PET-OMat-S+D3(BJ) (machine-learned potential) predicts that triclinic CaGe2O5 (external pressure of 6 GPa) has an atomic volume of 11.0 Å³ per atom. Experiment gives CaGe2O5 (P-1) at ambient pressure a volume of 11.35 Å³/atom (diffraction).
PET-OMat-S (machine-learned potential) predicts that rhombohedral RuCo4NiGa2 (R-3m, rhombohedral) has an atomic volume of 12.0 Å³ per atom.
PBE+U gives monoclinic Ca3YCr4O12 (Pm, monoclinic) an atomic volume of 11.0 Å³ per atom.
PBEsol gives tetragonal W2FeB2 (P4/mbm, tetragonal) (under uniaxial strain of +1.5% in the [001] direction) an atomic volume of 10.3 Å³ per atom.
mBEEF gives cubic YB6 (Pm-3m, cubic) (under uniaxial strain of +1% in the [111] direction) an atomic volume of 9.8 Å³ per atom.
r2SCAN gives tetragonal GdAgSe2 (I4_1md, tetragonal) (external pressure of 3 GPa) an atomic volume of 23.7 Å³ per atom.
PET-OMat-S (machine-learned potential) predicts that tetragonal HfRh4In2Si (P4/mmm, tetragonal) ((001) plane strained biaxially by +2%) has an atomic volume of 16.2 Å³ per atom.
r2SCAN predicts that monoclinic InTeS (P2_1/c, monoclinic) has an atomic volume of 28.1 Å³ per atom.
r2SCAN gives orthorhombic Sc6S2OSe6 (Imm2, orthorhombic) an atomic volume of 31.1 Å³ per atom.
PET-MAD-S 1.6+D3(BJ) (machine-learned potential) predicts that cubic BaSnF6 (Fm-3m, cubic) ((111) plane strained biaxially by -0.8%) has an atomic volume of 23.8 Å³ per atom.
r2SCAN gives tetragonal CaRuC (P4/nmm, tetragonal) (external pressure of 3 GPa) an atomic volume of 18.1 Å³ per atom.
r2SCAN predicts that orthorhombic AuIn5 (Cmmm, orthorhombic) has an atomic volume of 24.3 Å³ per atom.